First-principles data

CoSeO3·H2O (#4) / hybrid DFT (HSE06) / E<sub>g</sub> (HSE06) 4.73 eV
tetragonal Ni<sub>2</sub>GaOF<sub>5</sub> (I4<sub>1</sub>md, No. 109), element: Ni / r²SCAN+U+V (U and V by linear response) / maximum local magnetic moment (r2SCAN+U+V) 1.78 Bohr magnetons
orthorhombic Cs<sub>2</sub>MnPdCl<sub>6</sub> (Cmcm, No. 63) / r²SCAN+U+rVV10 / maximum local moment m<sub>max</sub> 4.41 Bohr magnetons / magnetisation μ<sub>0M</sub> 0.00 T / energetic preference for ferromagnetism over the lowest-lying alternative ordering -80 meV per magnetic atom
tetragonal La<sub>2</sub>YP<sub>2</sub> (I4/mmm, No. 139) / DFT (r2SCAN) / average volume per atom 30 Å³ per atom
triclinic LiCuCl<sub>4</sub> (P-1, No. 2) / r²SCAN+rVV10 / calculated density 2.90 g/cm3 / signed distance to the hull of all other phases (positive above) 90 meV atom⁻¹ / atomization energy per atom 2.89 eV per atom
orthorhombic K<sub>2</sub>CoMnSe<sub>4</sub> (C222, No. 21) / DFT (r2SCAN) / average volume per atom 26 Å³ per atom
KCoCl3 (Pm-3m) / r²SCAN+rVV10 / average volume per atom 23 Å³ per atom
orthorhombic Ga<sub>3</sub>Al<sub>2</sub>As<sub>5</sub> (Imm2, No. 44) / hybrid DFT (HSE06) / calculated minimum direct energy gap 1.90 eV; vs experimental value: Al0.40Ga0.60As (alloy, F-43m): band gap = 1.92 eV (film, 296 K, band-edge photoluminescence peak energy, composition by AES)
tetragonal Rh<sub>13</sub>Cu<sub>2</sub> (I4/mmm, No. 139) / DFT (r2SCAN) / E<sub>form</sub> 0.0 eV per atom
rhombohedral KTiO<sub>2</sub> (R-3m, No. 166) / DFT (r2SCAN) / calculated density 3.93 g/cm3 / signed distance to the hull of all other phases (positive above) 103 meV atom⁻¹ / atomization energy per atom 5.39 eV per atom / DOS at the Fermi level 0.22 per eV per atom
rhombohedral MgSn<sub>2</sub>P<sub>2</sub> (R-3m, No. 166) / rev-vdW-DF2 / E<sub>form</sub> -0.3 eV per atom
cubic RbBaIrH<sub>6</sub> (F-43m, No. 216) / hybrid DFT (HSE06) / calculated minimum direct energy gap 4.41 eV
cubic Y<sub>12</sub>Ni<sub>7</sub> (Im-3, No. 204) / DFT (r2SCAN) / calculated density 5.51 g/cm3 / signed distance to the hull of all other phases (positive above) 67 meV atom⁻¹ / atomization energy per atom 4.54 eV per atom / DOS at the Fermi level 0.86 per eV per atom
NiCrO3 (R-3) / DFT (r2SCAN) / calculated density 5.62 g/cm3 / DOS at the Fermi level 0.22 per eV per atom
cubic Cs<sub>3</sub>Sb / HSEsol / total magnetic moment per atom 0.0 μB/atom
Mn2CoGe2 (C2/m) / DFT (r2SCAN) / E<sub>form</sub> -0.2 eV per atom
CsGeIBr2 (P4/mmm) / r²SCAN+rVV10 / average volume per atom 36 Å³ per atom
monoclinic MnSe (Cm, No. 8) / hybrid DFT (HSE06) / calculated minimum direct energy gap 2.63 eV; vs experimental value: MnSe (F-43m): band gap = 3.4 eV (film)
orthorhombic Rb<sub>2</sub>AgPS<sub>4</sub> (Ibam, No. 72) / r²SCAN+rVV10 / calculated density 3.32 g/cm3 / signed distance to the hull of all other phases (positive above) 84 meV atom⁻¹ / atomization energy per atom 3.40 eV per atom
KRuWO6 (P4/nmm) / DFT (r2SCAN) / total magnetic moment per atom 0.0 μB/atom
orthorhombic TbCoSi<sub>2</sub> (Cmcm, No. 63) / DFT-PBE / compression modulus 126 GPa
HfW2O8 (C2) / r²SCANh / E<sub>form</sub> -2.6 eV per atom
CsFeSe2 (C2/m) / r²SCAN+rVV10 / calculated density 4.65 g/cm3 / signed distance to the hull of all other phases (positive above) -66 meV atom⁻¹ / atomization energy per atom 3.75 eV per atom
V2F9 (R-3) / r²SCAN+U / calculated minimum direct energy gap 1.38 eV